Calculated properties

| Formula | Space group | System | Theory | Result | lab value |
|---|---|---|---|---|---|
| Pa2NiAsP | P63/mmc | - | r2SCAN | discrepancy between the Ni d states below EF and those of Cu 0.12 eV | - |
| Rb2TiMoN4 | I-4 | - | PBE | formation enthalpy -0.73 eV/atom | - |
| AgLuF4 | I4/mcm | - | r2SCAN | total magnetic moment per atom 0.00 μB/atom | - |
| K3Li5In4 | I222 | - | r2SCAN | formation enthalpy -0.21 eV/atom | - |
| Sr2Co2O5 | Pmmm | - | r2SCAN+U | lowest energy among non-FM spin configurations, referenced to FM -296.6 meV per magnetic atom | - |
| monoclinic K2ReBr6 | - | - | r2SCAN+rVV10 | average volume per atom 30.4 Å³ per atom | K2ReBr6 (Fm-3m): volume 31.65 Å³/atom (diffraction) |
| UFe4Al8 | I4/mmm | - | PBE | average volume per atom 14.6 Å³ per atom | - |
| K2PdI2Br4 | I4/mmm | - | evGW0 | calculated energy band gap 0.88 eV | - |
| BeAl2C2 | Pnma | - | r2SCAN | mass per unit volume 2.88 g/cc; energy above the convex hull of competing phases 31 meV/atom; cohesive energy Ec 5.45 eV/atom | - |
| Na7Ge2SbO10 | C2/m | - | r2SCAN | total magnetic moment per atom 0.00 μB/atom | - |
| SrP2O6 | C2 | - | r2SCAN | formation enthalpy -2.69 eV/atom | SrP2O6 (phase not stated): formation enthalpy -587.5 kcal/mol (derived from vapour pressure data, Knudsen effusion) |
| NbCoAs | Pnma | compare: mixture | RPBE against the same mixture | E_RPBE(compound) − E_RPBE(competing-phase mixture) -44 meV/atom | - |
| MgNiP | F-43m | - | r2SCAN | average volume per atom 14.3 Å³ per atom | - |
| LiMnO(PO4) | C2/c | - | r2SCAN | maximum on-site magnetic moment 2.35 Bohr magnetons; magnetic polarization J 0.00 T; lowest energy among non-FM spin configurations, referenced to FM -27 meV per magnetic atom | - |
| HfSiSe | P4/nmm | - | r2SCAN+rVV10 | average volume per atom 18.1 Å³ per atom | volume 18.27 Å³/atom (diffraction) |
| Sc(IO3)3 | R-3 | - | r2SCAN+rVV10 | average volume per atom 14.6 Å³ per atom | volume 14.67 Å³/atom (diffraction) |